According to PET-OMat-S (machine-learned potential), Al2Ga2AsP3 in Fmm2 has a volume per atom of 21.5 Å^3/atom.

At the PET-OMat-S (machine-learned potential) level, NbTaLi2O6 in R3 shows a volume per atom of 10.9 Å^3/atom.

At the PBE level, Nb2AlC MAX phase in P63/mmc shows a volume per atom of 14.7 Å^3/atom.

According to LDA, Ni2Ti2SiGe in Pmn21 has a volume per atom of 12.7 Å^3/atom.

At the SevenNet-0 (machine-learned potential) level, AlIn3 in Pm-3m shows a volume per atom of 25.1 Å^3/atom.

According to AM05, Al2GaIn3N6 in Cm has a volume per atom of 13.2 Å^3/atom.

At the PET-OMat-S+D3(BJ) (machine-learned potential) level, Cd3Br4Cl2 in P-1 shows a volume per atom of 28.1 Å^3/atom.

According to LDA, Al2GaAs3 in Cmc21 has a volume per atom of 22.4 Å^3/atom.

At the SevenNet-l3i5+D3(BJ) (machine-learned potential) level, InScO3 in R32 shows a volume per atom of 12.4 Å^3/atom.

According to Stillinger-Weber (force field), HgCdSTe in R3m has a volume per atom of 29.1 Å^3/atom.

In experiments on PbTe (Fm-3m), the volume is 33.60 Å³/atom (diffraction). According to PBEsol, rock-salt PbTe in Fm-3m has a volume per atom of 33.4 Å^3/atom.

At the PBE level, ZrHfSiGeO8 in I-4m2 shows a volume per atom of 11.6 Å^3/atom.

At the r2SCAN level, GaInS3 in C2/m shows a volume per atom of 21.8 Å^3/atom.

At the PBE level, GaAlS3 in C2/m shows a volume per atom of 19.5 Å^3/atom.

When FeB (Pnma) is measured, the volume is 8.23 Å³/atom (300 K, diffraction). At the PBEsol level, FeB (iron monoboride) in Pnma shows a volume per atom of 7.7 Å^3/atom.

According to rVV10, MnCl3 (manganese trichloride) in P3212 (remark: not the ground state) has a volume per atom of 23.2 Å^3/atom.